crystal & symmetry & system & functional & remark & result & experimental value \\
\hline
trigonal Cd2Sb4SiBr8 & P3m1 & - & HSE & - & calculated band gap 1.4 eV & - \\
orthorhombic MgGa2Se4 & Pbam & - & r²SCAN+rVV10 & - & net spin moment 0.0 μB/atom & - \\
trigonal Ag2InAlO4 & P-3m1 & - & r²SCAN & - & net spin moment 0.0 μB/atom & - \\
tetragonal Pt5SiSb & P4/mmm & - & r²SCAN & - & volume per atom 16 Å³/atom & - \\
cubic Hf3Ti3Os8Sn2 & Pm-3m & - & r²SCAN+rVV10 & - & crystallographic density D_x 15.93 g cm⁻³; energy relative to competing phases 64 meV atom⁻¹; energy of cohesion 7.43 eV atom⁻¹; N(E_F) 0.07 per eV per atom & - \\
monoclinic InGaI3 & P2_1/c & (210) surface plane & r²SCAN+rVV10 & - & E_surf 0.2 J/m² & - \\
tetragonal Ti2CN & P4/nmm & - & r²SCAN & - & net spin moment 0.0 μB/atom & - \\
rhombohedral ScTa3C4 & R-3m & (01-18) surface plane & r²SCAN & on (01−18), N next to Sc, H to C & r²SCAN co-adsorption energy of adjacent NH3 fragments -0.18 eV & - \\
tetragonal CsTa4Ni20Cu4Te4 & P4/mmm & - & r²SCAN+rVV10 & - & area-averaged γ of the equilibrium crystal shape (ECS) 0.68 J/m²; largest {hkl} Wulff area fraction 74 %; equilibrium morphology flatness 5.16; elongation ratio of the Wulff shape 1; sphericity (Wulff construction) 0.60; E_form (5 nm NP) -0.135 eV atom⁻¹ & - \\
orthorhombic La2CuN3 & Immm & - & r²SCAN+rVV10 & - & E_form -1.0 eV atom⁻¹ & - \\
tetragonal TaW2Pd & P4_2/mmc & (210) surface plane & r²SCAN & - & electron work function 4.5 eV & - \\
tetragonal U2SbN2 & I4/mmm & neutral N monovacancy, N-rich & r²SCAN & - & formation energy 3.1 eV & - \\
cubic MgAl2O4 & P2_13 & - & r²SCAN & - & G 115 GPa; tensile modulus 290 GPa & MgAl2O4 (Fd-3m): shear modulus = 107.8 GPa (293 K, resonant sphere technique); MgAl2O4 (spinel, Fd-3m): Young's modulus = 240 GPa (ceramic, sintered, about 5% porosity) \\
trigonal In2Se & P-3m1 & - & a learned potential, on slabs that it relaxed and DFT didn't & - & Wulff-averaged surface energy from slabs optimized by a machine learning interatomic potential without DFT relaxation 0.38 J/m²; Wulff area fraction of the main facet family from slabs relaxed with a machine-learning potential but not with DFT 35 %; flatness of the Wulff construction from slabs optimized with a machine-learned interatomic potential and not with DFT 1; equilibrium morphology elongation (slabs optimised with an ML potential, not with DFT) 1.02; ECS sphericity from MLFF-relaxed slabs without DFT relaxation 0.97 & - \\
tetragonal KNaMgSnSe4 & P-42c & - & r²SCAN+rVV10 & - & bulk modulus K 28 GPa & - \\
hexagonal WNiP2 & P6_3/mmc & (10-14) surface plane, slab: large & r²SCAN & - & C adsorption energy (r2SCAN) 1.73 eV; O adsorption energy (r2SCAN) -0.84 eV; E_ads(C) − E_ads(O) (r2SCAN) 2.57 eV & - \\
tetragonal TaPd & P4/nmm & - & r²SCAN & - & G 78 GPa; tensile modulus 210 GPa & - \\
monoclinic Ge4SiS6 & Cc & - & r²SCAN+D4 & - & bulk modulus K 17 GPa & - \\
monoclinic Fe2O3 & C2/m & (001) surface plane & r²SCAN & - & ionisation energy 6.2 eV & Fe2O3 (hematite (alpha, corundum type), R-3c): ionisation energy = 6.6 eV (film, photoelectron spectroscopy) \\
monoclinic Zr8O3N2 & C2/m & - & r²SCAN & - & net spin moment 0.0 μB/atom & - \\
InAs3O9 & R-3m & (01-12) surface & r²SCAN+rVV10 & - & E_surf 1.2 J/m² & - \\
cubic Pt2B & Pa-3 & - & r²SCAN & - & E_form -0.2 eV atom⁻¹ & - \\
Li5SbTe & I41md & - & r²SCAN+rVV10 & - & volume per atom 20 Å³/atom & - \\
cubic Mo16Co15Ga16 & I-43m & - & r²SCAN & - & crystallographic density D_x 8.53 g cm⁻³; energy relative to competing phases 155 meV atom⁻¹; energy of cohesion 4.41 eV atom⁻¹; N(E_F) 0.32 per eV per atom & - \\
trigonal Ta4Al4Si2C9 & P-3m1 & - & r²SCAN & - & bulk modulus K 240 GPa & - \\
orthorhombic NaBiSiO5 & Pnma & - & r²SCAN & - & net spin moment 0.0 μB/atom & - \\
cubic TcIn26P26Se & F-43m & (110) surface plane & r²SCAN+rVV10 & - & electron work function 4.2 eV & - \\
Cr8Se13 & C2/m & - & r²SCAN & - & crystallographic density D_x 5.40 g cm⁻³; energy relative to competing phases 50 meV atom⁻¹; energy of cohesion 3.64 eV atom⁻¹; N(E_F) 0.20 per eV per atom & - \\
triclinic In2Ga3AlAs6 & P1 & - & r²SCAN+rVV10 & - & G 40 GPa; tensile modulus 100 GPa & - \\
trigonal Ba2Pd & P-3m1 & - & r²SCAN & - & E_form -0.5 eV atom⁻¹ & - \\
trigonal Ti19GeS36 & P-3m1 & - & r²SCAN & - & volume per atom 20 Å³/atom & - \\
orthorhombic SnO(SO4) & Pnna & (210) surface plane & r²SCAN & may be polar & E_surf 0.8 J/m² & - \\